{"formula": "ordered In0.25Ga0.75P0.75As0.25", "sg": "Amm2", "case": "B_Ga center (next to 1 As and 3 P), 1 in 12", "xc": "HSE06", "calculated largest Eg near the Fermi energy [eV]": 1.619, "calculated energy of the lowest unoccupied state relative to the highest occupied state [eV]": 1.619}
{"formula": "Hf2SSe3", "sg": "P3m1", "xc": "HSE06", "calculated largest Eg near the Fermi energy [eV]": 1.143, "calculated energy of the lowest unoccupied state relative to the highest occupied state [eV]": 1.143, "observed": "Hf2SSe3 (alloy, P-3m1): band gap 1.35 eV (300 K, optical absorption edge)"}